Calculated properties

beta-NaVO3 (Pnma) by r2SCAN+rVV10 => atomic volume 13.3 Å³ per atom [experiment: volume = 13.85 Å³/atom (diffraction)]
In7Ga5S18 (Cm) by r2SCAN+rVV10 => atomic volume 22.6 Å³ per atom